First-principles data

Formula	Space group	System	Method	Remark	Result	experiment
PtAuAl4	P4/mmm	-	DFT-LDA	-	N(E) within ~0.4 eV of E$_{F}$ 0.362 states/eV per atom	-
hexagonal Hf$_{6}$VAs$_{2}$	P$\bar{6}$2m	(10$\bar{1}$0) surface, slab thickness = 12.7 Å	DFT (PBEsol)	-	N(E) within ~0.2 eV of E$_{F}$ 0.934 states/eV per atom	-
monoclinic ordered Mg$_{0.2}$Hg$_{0.8}$Te	Cm	-	HSE06 hybrid DFT	-	calculated largest E$_{g}$ near the Fermi energy 0.494 eV; calculated highest occupied to lowest unoccupied eigenvalue gap 0.494 eV	-
AgIn	-	thin film exposing the (100) face, thickness ≈ 13 Å, indices referred to the ordered cell	DFT (PBEsol)	-	unit cell dimension a 4.515 Å; cell length b 5.559 Å; ⟨d$_{NN}$⟩ 2.787 Å; vertical distance between the top and bottom atoms 10.97 Å	-
orthorhombic RuCuO$_{4}$	Pnc2	Fe dopant on a Ru site (FeRu), 1 out of 4	DFT (PBEsol)	-	N(E) within ~0.4 eV of E$_{F}$ 0.614 states/eV per atom; spin polarisation of the electronic states near the Fermi level 3.90 %; net magnetic moment of the simulation cell (spin only) 1.433 μ_B; maximum local spin moment 1.627 μ_B	-
hexagonal LaInAl	P$\bar{6}$m2	-	DFT (PBEsol)	-	unit cell dimension a 4.761 Å; unit-cell edge length c 3.855 Å	-
trigonal ordered Cd$_{0.5}$Hg$_{0.5}$Te	P3m1	Li dopant on a Hg site (LiHg) (site 2 of 2), 1 out of 8	PET-OMat-S+D3(BJ) (machine-learned potential)	-	energy of substitution -1.2 eV	-
Pd5In	R32	Zn substituting for Pd (next to 2 In and 10 Pd), 1 in 20	r2SCAN+rVV10	doubtful	N(E) within ~0.4 eV of E$_{F}$ 0.617 states/eV per atom	-
tetragonal Hf$_{3}$Mn$_{2}$Ir	P4/mmm	-	r2SCAN+rVV10	-	N(E) within ~0.4 eV of E$_{F}$ 0.632 states/eV per atom; spin polarisation of the electronic states near the Fermi level -57.49 %; maximum local spin moment 0.607 μ_B	-
trigonal CoCu$_{3}$Sn$_{6}$	P3m1	-	DFT (PBEsol)	-	mean atomic volume 20 Å3/atom	-
trigonal CuSnSb	P3m1	neutral Sb vacancy (VSb), 27-atom host supercell, chemical potentials taken from the elemental phases	DFT-LDA	doubtful: it includes the strain energy of another functional's geometry	formation energy 1.8 eV	-
hexagonal Ba$_{2}$Al	P$\bar{6}$2m	-	DFT (PBEsol)	-	N(E) within ~0.2 eV of E$_{F}$ 1.173 states/eV per atom	-
hexagonal Hf$_{6}$MnSn$_{2}$	P$\bar{6}$2m	Ga dopant on a Sn site (GaSn), 1 out of 6	HSE06 hybrid DFT	-	N(E) within ~0.4 eV of E$_{F}$ 0.619 states/eV per atom	-
monoclinic ordered Cs$_{0.5}$Rb$_{0.5}$HBrCl	C2	-	r2SCAN meta-GGA	-	Debye temperature (elastic) 140.9 K	-
monoclinic Co$_{7}$Pt$_{3}$	C2/m	-	SevenNet-0 (machine-learned potential)	-	G$_{H}$ 51.28 GPa; VRH-averaged elastic modulus E 139.7 GPa; ν$_{H}$ 0.362; longitudinal wave velocity of the polycrystalline aggregate 4.229 km/s; polycrystalline shear wave velocity 1.968 km/s; Debye temperature (elastic) 284.2 K	-
monoclinic Ga$_{3}$AlNAs$_{3}$	Pm	neutral Ga vacancy (VGa) (site 3 of 3), 32-atom supercell	r2SCAN meta-GGA	doubtful: the result may have an error that comes from the set-up or the analysis	avg. 1NN radial relaxation around the defect (+ outward, − inward) 0.406 Å	-
monoclinic RbAgO$_{2}$	C2/c	(100) surface, slab thickness = 9.8 Å	HISS	doubtful: it includes the strain energy of another functional's geometry	surface energy σ 0.5 J m-2	-
Zn7S5Te2	Cm	neutral Zn vacancy (site 3 of 7), 28-atom cell, from the pure elements	DFT-LDA	doubtful: it includes the strain energy of another functional's geometry	formation energy 3.1 eV	-
CaSnO3	R-3	(10-11) surface, 9.1 Å film	TM	-	calculated E$_{g}$ 2.2 eV	bulk CaSnO3 (R-3): band gap = 4.4 eV (powder, optical absorption)
orthorhombic Ti$_{5}$In$_{3}$	Cmmm	Ga dopant on an In site (GaIn) (next to 4 In and 8 Ti), 1 out of 12	r2SCAN-L	-	N(E) within ~0.4 eV of E$_{F}$ 1.201 states/eV per atom	-
6H-SiC	P6$_{3}$mc	Cd dopant on a Si site (CdSi) (site 3 of 3), 1 out of 24	r2SCAN meta-GGA	-	unit cell dimension a 3.091 Å; unit-cell edge length c 15.28 Å; average bond length at the dopant site (4 nearest neighbors) 2.163 Å; ΔV$_{atom}$/V$_{atom}$ 2.031 %	-
orthorhombic TaRh$_{6}$Pt$_{5}$	Cmmm	-	r2SCAN meta-GGA	-	enthalpy of formation -0.3 eV/atom	-
orthorhombic V$_{3}$Cr$_{2}$W$_{3}$	Fmmm	-	r2SCAN meta-GGA	-	enthalpy of formation 0.0 eV/atom	-
monoclinic Co$_{3}$RuNi$_{4}$Si$_{4}$	Pm	-	r2SCAN meta-GGA	-	enthalpy of formation -0.4 eV/atom	-
monoclinic Li$_{4}$SeO$_{5}$	C2/c	(001) surface, slab thickness = 11.6 Å	HSE12s	-	CBM depth below vacuum 1.7 eV	-
tetragonal MgZr$_{3}$Co$_{2}$	P4/mmm	-	HSE06 hybrid DFT	-	N(E) within ~0.2 eV of E$_{F}$ 0.524 states/eV per atom; spin polarisation of the electronic states near the Fermi level 6.86 %; maximum local spin moment 1.680 μ_B	-
TeO2	P212121	Ni substituting for Te, 12.5% Ni	r2SCAN meta-GGA	-	net magnetic moment of the simulation cell (spin only) 2 μ_B; maximum local spin moment 1.671 μ_B	-
tetragonal Co$_{5}$Si	P4/mmm	(110) surface, slab thickness = 7.3 Å	r2SCAN meta-GGA	-	N(E) within ~0.2 eV of E$_{F}$ 0.735 states/eV per atom; spin polarisation of the electronic states near the Fermi level -54.89 %; maximum local spin moment 1.990 μ_B	-
orthorhombic Ba$_{2}$ZnAl$_{2}$	Immm	(010) surface, slab thickness = 13.7 Å	HSE06 hybrid DFT	-	calculated E$_{g}$ 0.0 eV	-
hexagonal ScAuAl	P$\bar{6}$2c	neutral Al-on-Sc antisite (AlSc), 36-atom host supercell, chemical potentials taken from the elemental phases	HSE06 hybrid DFT	doubtful: it includes the strain energy of another functional's geometry	formation energy 1.4 eV	-
AlB2-type ScB$_{2}$	-	(10$\bar{1}$1) surface, slab thickness = 17.1 Å	HSE06 hybrid DFT	-	calculated E$_{g}$ 0.0 eV	bulk ScB2 (P6/mmm): band gap = 0 eV (a metal, no gap)
KMnSbI6	P312	-	DFT-LDA	doubtful	harmonic mean of the directional hole effective masses 2.087 m_e	-